{"compound": "Pt₃Ag₂Cu", "space_group": "No. 164", "method": "OFR2", "N(E) within ~0.2 eV of E_F [states/eV per atom]": 0.424}
{"compound": "Fe₂CrCSn", "space_group": "No. 123", "method": "GGA-PBEsol", "transverse acoustic velocity v_T in polycrystalline form [km s⁻¹]": 3.645, "Θ_D (elastic) [K]": 536.6}
{"compound": "scheelite-type PbMoO₄", "system": "at 12 GPa", "experimental value": "PbMoO4 (I41/a) at ambient pressure: volume 14.90 Å³/atom (diffraction)", "method": "AM05", "volume [A^3/atom]": 13.0}
{"compound": "MgSiF₆", "space_group": "No. 148", "method": "HSE06 hybrid DFT", "calculated bandgap energy [eV]": 10.13}
{"compound": "Mo₂Ru₃Ag₃", "space_group": "No. 38", "method": "BLYP", "remark": "doubtful: it includes the strain energy of another functional's geometry", "E_f [eV per atom]": 0.42}
{"compound": "C15 TaV₂", "space_group": "No. 227", "method": "PET-OMat-S (machine-learned potential)", "E_f [eV per atom]": -0.12}
{"compound": "As₄Se₃", "space_group": "No. 166", "method": "vdW-DF3-opt1", "isotropic shear modulus μ (Hill approximation) [GPa]": 30.81, "VRH Young's modulus [GPa]": 76.86, "single-crystal elastic constant C11 [GPa]": 117.8, "single-crystal elastic constant C12 [GPa]": 37.44, "single-crystal elastic constant C13 [GPa]": 34.09, "single-crystal elastic constant C33 [GPa]": 50.71}
{"compound": "CdHg₃SeS₂Te", "space_group": "No. 8", "method": "HSE06 hybrid DFT", "electron effective mass [m₀]": 0.04}
{"compound": "La₂Rh₃Zn", "space_group": "No. 166", "method": "PET-MAD-S 1.6 (machine-learned potential)", "isotropic shear modulus μ (Hill approximation) [GPa]": 33.03, "VRH Young's modulus [GPa]": 90.04, "single-crystal elastic constant C11 [GPa]": 157.5, "single-crystal elastic constant C12 [GPa]": 65.46, "single-crystal elastic constant C13 [GPa]": 87.51, "single-crystal elastic constant C33 [GPa]": 207.4}
{"compound": "In₂Ga₄AlP₇", "space_group": "No. 44", "system": "uniaxially strained by +2% along [100], zero transverse strain", "method": "GGA-PBEsol", "remark": "doubtful", "static ε_r": 13.2}
{"compound": "InGa₂AlSb₄", "space_group": "No. 38", "system": "biaxial ε_∥ = -3%, (100) plane", "method": "r2SCAN meta-GGA", "unit-cell edge length a [Å]": 4.512, "length of lattice vector b [Å]": 8.570, "unit cell dimension c [Å]": 12.14, "theoretical density [g cm⁻³]": 5.436, "average nearest-neighbor distance ⟨d_NN⟩ [Å]": 2.636, "smallest first-neighbour distance of aluminum [Å]": 2.633}
{"compound": "In3Al2GaSb6", "space_group": "C2/m", "method": "GGA-PBEsol", "mean distance between the antimony site and the 6 closest atoms [Å]": 2.939}